First-principles data

Li₂CoCl₄ (Cmmm, no. 65), double counting: following, kelvin: 600 by PBEsol+DMFT at 600 K, paramagnetic → DMFT band gap in the paramagnetic phase 4.5 eV, max. long-lived local moment mz (DMFT, PM phase) 2.9 μ_B, largest instantaneous local magnetic moment along one axis from DMFT 2.93 μ_B
MnTcI6 (R3), double counting: following, kelvin: 600 by PBEsol+DMFT at 600 K, paramagnetic → DMFT band gap in the paramagnetic phase 1.6 eV, max. long-lived local moment mz (DMFT, PM phase) 4.8 μ_B, largest instantaneous local magnetic moment along one axis from DMFT 4.82 μ_B
MnAs₂O₆ (P-31m, no. 162), double counting: following, kelvin: 600 by PBEsol+DMFT at 600 K, paramagnetic → DMFT band gap in the paramagnetic phase 3.2 eV, max. long-lived local moment mz (DMFT, PM phase) 4.9 μ_B, largest instantaneous local magnetic moment along one axis from DMFT 4.88 μ_B
Lu₂Mn₃O₆ (P-1, no. 2), double counting: following, kelvin: 600 by PBEsol+DMFT at 600 K, paramagnetic → DMFT band gap in the paramagnetic phase 3.5 eV, max. long-lived local moment mz (DMFT, PM phase) 4.8 μ_B, largest instantaneous local magnetic moment along one axis from DMFT 4.85 μ_B
CaLa₂VO₆ (P2₁/c, no. 14), double counting: following, kelvin: 600 by PBEsol+DMFT at 600 K, paramagnetic → DMFT band gap in the paramagnetic phase 0.5 eV, max. long-lived local moment mz (DMFT, PM phase) 1.0 μ_B, largest instantaneous local magnetic moment along one axis from DMFT 1.53 μ_B
La₂V₂O₃Te₂ (I4/mmm, no. 139), double counting: following, kelvin: 600 by PBEsol+DMFT at 600 K, paramagnetic → DMFT band gap in the paramagnetic phase 0.8 eV, max. long-lived local moment mz (DMFT, PM phase) 2.8 μ_B, largest instantaneous local magnetic moment along one axis from DMFT 2.98 μ_B
FeIBr (Cm, no. 8), double counting: following, kelvin: 600 by PBEsol+DMFT at 600 K, paramagnetic → DMFT band gap in the paramagnetic phase 3.3 eV, max. long-lived local moment mz (DMFT, PM phase) 3.9 μ_B, largest instantaneous local magnetic moment along one axis from DMFT 3.89 μ_B
wadsleyite-type Mn₂GeO₄, double counting: following, kelvin: 600 by PBEsol+DMFT at 600 K, paramagnetic → DMFT band gap in the paramagnetic phase 2.5 eV, max. long-lived local moment mz (DMFT, PM phase) 4.9 μ_B, largest instantaneous local magnetic moment along one axis from DMFT 4.87 μ_B
La₂CoTcO₆ (P2₁/c, no. 14), double counting: following, kelvin: 600 by PBEsol+DMFT at 600 K, paramagnetic → DMFT band gap in the paramagnetic phase 1.4 eV, max. long-lived local moment mz (DMFT, PM phase) 2.8 μ_B, largest instantaneous local magnetic moment along one axis from DMFT 2.87 μ_B
K6VBiTe3 (P63mc), double counting: following, kelvin: 600 by PBEsol+DMFT at 600 K, paramagnetic → DMFT band gap in the paramagnetic phase 0.5 eV, max. long-lived local moment mz (DMFT, PM phase) 2.4 μ_B, largest instantaneous local magnetic moment along one axis from DMFT 2.74 μ_B
MnGe(BO₃)₂ (R-3, no. 148), double counting: following, kelvin: 600 by PBEsol+DMFT at 600 K, paramagnetic → DMFT band gap in the paramagnetic phase 4.5 eV, max. long-lived local moment mz (DMFT, PM phase) 4.9 μ_B, largest instantaneous local magnetic moment along one axis from DMFT 4.89 μ_B
johannsenite (CaMnSi₂O₆), double counting: following, kelvin: 600 by PBEsol+DMFT at 600 K, paramagnetic → DMFT band gap in the paramagnetic phase 4.7 eV, max. long-lived local moment mz (DMFT, PM phase) 4.9 μ_B, largest instantaneous local magnetic moment along one axis from DMFT 4.87 μ_B
Mn₃(BO₃)₂ (Pnnm, no. 58), double counting: following, kelvin: 600 by PBEsol+DMFT at 600 K, paramagnetic → DMFT band gap in the paramagnetic phase 4.5 eV, max. long-lived local moment mz (DMFT, PM phase) 4.9 μ_B, largest instantaneous local magnetic moment along one axis from DMFT 4.88 μ_B
Rb₂MnCl₅ (Cmcm, no. 63), double counting: following, kelvin: 600 by PBEsol+DMFT at 600 K, paramagnetic → DMFT band gap in the paramagnetic phase 1.5 eV, max. long-lived local moment mz (DMFT, PM phase) 4.0 μ_B, largest instantaneous local magnetic moment along one axis from DMFT 4.12 μ_B
Na2NiGaO4 (P-1), double counting: following, kelvin: 600 by PBEsol+DMFT at 600 K, paramagnetic → DMFT band gap in the paramagnetic phase 0.3 eV, max. long-lived local moment mz (DMFT, PM phase) 1.0 μ_B, largest instantaneous local magnetic moment along one axis from DMFT 1.35 μ_B
3R-AgFeO₂, double counting: following, kelvin: 600 by PBEsol+DMFT at 600 K, paramagnetic → DMFT band gap in the paramagnetic phase 2.1 eV, max. long-lived local moment mz (DMFT, PM phase) 4.7 μ_B, largest instantaneous local magnetic moment along one axis from DMFT 4.75 μ_B; vs measured: AgFeO2 (3-layer polytype, R-3m): optical gap = 1.82 eV (powder, diffuse reflectance)
CoNbI6 (Pc), double counting: following, kelvin: 600 by PBEsol+DMFT at 600 K, paramagnetic → DMFT band gap in the paramagnetic phase 0.7 eV, max. long-lived local moment mz (DMFT, PM phase) 2.0 μ_B, largest instantaneous local magnetic moment along one axis from DMFT 2.00 μ_B
LiMn4CrO6 (C2), double counting: following, kelvin: 600 by PBEsol+DMFT at 600 K, paramagnetic → DMFT band gap in the paramagnetic phase 3.0 eV, max. long-lived local moment mz (DMFT, PM phase) 4.8 μ_B, largest instantaneous local magnetic moment along one axis from DMFT 4.85 μ_B
AlCrO₃ (R-3, no. 148), double counting: following, kelvin: 600 by PBEsol+DMFT at 600 K, paramagnetic → DMFT band gap in the paramagnetic phase 2.7 eV, max. long-lived local moment mz (DMFT, PM phase) 2.9 μ_B, largest instantaneous local magnetic moment along one axis from DMFT 3.07 μ_B
SrMnO2 (Cmcm), double counting: following, kelvin: 600 by PBEsol+DMFT at 600 K, paramagnetic → DMFT band gap in the paramagnetic phase 1.0 eV, max. long-lived local moment mz (DMFT, PM phase) 4.7 μ_B, largest instantaneous local magnetic moment along one axis from DMFT 4.74 μ_B
γ-Co₂SiO₄, double counting: following, kelvin: 600 by PBEsol+DMFT at 600 K, paramagnetic → DMFT band gap in the paramagnetic phase 4.2 eV, max. long-lived local moment mz (DMFT, PM phase) 2.9 μ_B, largest instantaneous local magnetic moment along one axis from DMFT 2.89 μ_B
perovskite CaCrO₃, double counting: following, kelvin: 600 by PBEsol+DMFT at 600 K, paramagnetic → DMFT band gap in the paramagnetic phase 0.0 eV, m*/m_DFT from DMFT 3.4, γ per formula unit (DMFT) 35.9 mJ/(mol K²), max. long-lived local moment mz (DMFT, PM phase) 1.7 μ_B, largest instantaneous local magnetic moment along one axis from DMFT 2.28 μ_B
Li₃Ni₂RuO₆ (C2/m, no. 12), double counting: following, kelvin: 600 by PBEsol+DMFT at 600 K, paramagnetic → DMFT band gap in the paramagnetic phase 1.3 eV, max. long-lived local moment mz (DMFT, PM phase) 2.6 μ_B, largest instantaneous local magnetic moment along one axis from DMFT 2.83 μ_B
Mn₂O₃ (Ibca, no. 73), double counting: following, kelvin: 600 by PBEsol+DMFT at 600 K, paramagnetic → DMFT band gap in the paramagnetic phase 1.1 eV, max. long-lived local moment mz (DMFT, PM phase) 3.9 μ_B, largest instantaneous local magnetic moment along one axis from DMFT 4.00 μ_B; vs measured: Mn2O3 (ζ, perovskite, P-1): band gap = 0.45 eV (direct)